{"compound": "HfWO₄", "space_group": "C2/m", "method": "GGA-PBEsol", "volume [Å³/atom]": 13}
{"compound": "CoFe", "space_group": "Pm-3m", "system": "(110) surface, 7.9 Å film", "method": "GGA-PBEsol", "mean distance to the nearest neighbour [Å]": 2.378, "distance between the film's outermost nuclei [Å]": 5.992, "shortest distance between two atoms [Å]": 2.332}
{"compound": "Sc4Mo4Cr15Co", "space_group": "R3m", "method": "r²SCAN", "density of states within about 0.4 eV of the Fermi level [states/eV per atom]": 0.863}
{"compound": "CuSiO3", "space_group": "Pmma", "system": "Sc substituting for Cu, 25% Sc", "method": "HSE06+D3(BJ)", "remark": "not the ground state; doubtful: a hybrid seldom loses a moment, so this one has probably kept a false state from its start", "calculated widest gap near the Fermi level [eV]": 0.979, "calculated gap between filled and empty levels [eV]": 0.032, "net spin moment of the cell [μB]": 0.003, "largest spin moment on one atom [μB]": 0.727, "experiment": "undoped CuSiO3 (dehydrated dioptase, R-3): band gap = 3.52 eV (powder, 300 K, UV-VIS reflectance)"}
{"compound": "Sr₆Zn₅Al", "space_group": "Cmmm", "system": "(010) surface plane, 16.2 Å thick", "method": "GGA-PBEsol", "density of states within about 0.2 eV of the Fermi level [states/eV per atom]": 0.805}
{"compound": "Zr₄RhCu₃", "space_group": "R-3m", "method": "r²SCAN", "lattice constant a [Å]": 4.610, "lattice constant c [Å]": 22.65}
{"compound": "Fe₃Pt₂Pd", "space_group": "P4/mmm", "method": "PET-OMat-S (machine-learned potential)", "lowest optical phonon at the zone centre (negative if imaginary) [cm⁻¹]": 79.99}
{"compound": "NaPrO₂", "space_group": "I4₁/amd", "method": "r²SCAN", "net magnetic moment [μB/atom]": 0.5}